BaPdI$_{4}$O$_{12}$ [P1, no. 1] by DFT (PBEsol) -> formation energy -0.75 eV/atom
dithorium trisulfide (Th$_{2}$S$_{3}$) [Pnma, no. 62] by revTPSS -> lattice constant a 10.871 Å, lattice constant b 3.923 Å, lattice constant c 10.803 Å [expt.: a = 10.99, b = 3.96, c = 10.85 Å (diffraction, on the paper's own axes)]
lanthanum zirconium oxide (La$_{2}$Zr$_{2}$O$_{7}$) [Fd$\bar{3}$m, no. 227] by vdW-DF3-opt2 -> elastic constant C33 273 GPa, elastic constant C44 90.3 GPa, elastic constant C66 90.3 GPa
uranium trisilicide (USi$_{3}$) [Pm$\bar{3}$m, no. 221] by r²SCAN+D3 -> volume 16.0 Å³/atom [expt.: volume = 16.44 Å³/atom (diffraction)]